DFT results

Task: estimate the r2SCAN result for NiPtSi2 (Pmc21, #26) (+3% biaxial strain parallel to (100)).
Answer: calculated energy gap 0.0 eV

Q: What does PBE give for Pb2Ni2MnY (Amm2, #38)?
A: The net magnetization is 0.2 μB/atom.

Q: What does HSE06@PBE give for BaSrHf2O6 (Fm-3m)?
A: The calculated energy gap is 5.4 eV.

Task: estimate the LDA result for InScO3 (R32).
Answer: V/N 12 A^3/atom

Task: estimate the MS2 result for antiperovskite InSc3N (-1% biaxial strain parallel to (001)).
Answer: average DOS within approximately ±0.2 eV of the Fermi level 0.482 states/eV per atom

Q: What does PBE give for GaInS3 (R-3, #148)?
A: The V/N is 21 A^3/atom.

Task: estimate the HSE06 result for a sheet of ScTeI.
Answer: calculated energy gap 2.1 eV

Task: estimate the MACE-MPA-0 (machine-learned potential) result for ordered Rb0.5Na0.5HO (Pm, #6).
Answer: Voigt–Reuss–Hill shear modulus 4.79 GPa, Young's modulus E in the Hill approximation 12.75 GPa, Poisson's ratio (Voigt–Reuss–Hill average) 0.331, longitudinal wave speed cL in a polycrystal 2.901 km s⁻¹, polycrystalline transverse sound velocity 1.459 km s⁻¹ and Debye temperature from elastic constants 187.6 K

Task: estimate the r2SCAN+SOC result for Na2O (P63/mmc) (at 0.5 GPa).
Answer: V/N 13 A^3/atom
Experiment gives Na2O (Fm-3m) at ambient pressure a volume of 14.25 Å³/atom (diffraction).

Q: What does PBE give for Ga2CO (P3m1, #156)?
A: The V/N is 13 A^3/atom.

Q: What does GW (G0W0 from PBE) give for CsGeCl3 (R3m, #160)?
A: The calculated energy gap is 2.5 eV.

Task: estimate the GW (G0W0 from PBE) result for BAl2N3 (P3m1, #156).
Answer: calculated energy gap 4.4 eV

Q: What does r2SCAN give for ZrSSe (P-6m2, #187) (remark: doubtful: it includes the strain energy of another functional's geometry)?
A: The formation energy from the elements is -1.5 eV atom⁻¹.

Task: estimate the r2SCAN result for ordered Sn0.5Ge0.5 (Imm2, #44) (uniaxially strained by -2% along [010]).
Answer: longest Ge–X distance (X = first-shell neighbor) 2.650 Å and mean transverse normal strain 0.470 %

Task: estimate the PBE result for cubic perovskite TiBaO3 (remark: without LO-TO splitting).
Answer: ω_max(Γ) 452 1/cm
As measured, TiBaO3 (tetragonal perovskite, P4mm) has a highest zone-centre phonon of 520 cm⁻¹ (powder, 300 K, Raman spectroscopy).

Task: estimate the r2SCAN result for MoTi2N3 (P-3m1, #164).
Answer: a 2.976 Å, unit-cell parameter c 7.583 Å, theoretical density 6.672 g/cc and average nearest-neighbor distance 2.120 Å

Task: estimate the MACE-MPA-0 (machine-learned potential) result for CdHgZnS3 (P3m1).
Answer: lowest zone-centre optic mode frequency (negative when imaginary) 30.42 1/cm

Task: estimate the PBE result for SnPbSSe (R3m, #160).
Answer: formation energy from the elements -0.5 eV atom⁻¹

Q: What does r2SCAN give for stannite SnCdCu2Se4 (P = 2 GPa)?
A: The a is 5.799 Å, the unit-cell parameter c is 11.34 Å, the theoretical density is 5.870 g/cc, the average nearest-neighbor distance is 2.446 Å, the minimum distance from Se to its nearest neighbors is 2.395 Å and the longest Se–X distance (X = first-shell neighbor) is 2.637 Å.
As measured, SnCdCu2Se4 (tetragonal, I-42m) at ambient pressure has a = 5.832 Å and a density of 5.76 g/cm³.

Q: What does r2SCAN give for a sheet of Ga2Se2Te (with the lattice vectors of Sb2Se2Te) (remark: doubtful)?
A: The VBM depth below vacuum is 6.2 eV.

Q: What does HSE06@PBE give for ordered In0.5Ga0.5N (P-4m2, #115)?
A: The calculated smallest valence-to-conduction band gap at the same k-point is 1.344 eV.
When In0.5Ga0.5N (alloy, wurtzite, P63mc) is measured, the band gap is 1.75 eV (film, 295 K, optical absorption).

Q: What does rSCAN give for a sheet of BiSbTe3 (in-plane strain: +1.5%, biaxial)?
A: The direction-averaged hole mass mh (harmonic mean) is 0.630 m₀.

Q: What does rev-vdW-DF2 give for HfPtS4 (P2/m) (-1.2% biaxial strain in the (100) plane)?
A: The longest Hf–X distance (X = first-shell neighbor) is 2.534 Å and the εzz (z normal to the (100) plane) is 1.069 %.

Task: estimate the HSE06@PBE result for Ga3AlN4 (Cm) (-1.2% uniaxial strain along [001]).
Answer: calculated energy gap 3.7 eV
As measured, Al0.25Ga0.75N (alloy) has an optical gap of 4.2 eV (film, nanostructure, 10 K, approximate absorption edge, waveguide layer in GaN quantum dot heterostructure, photoluminescence excitation).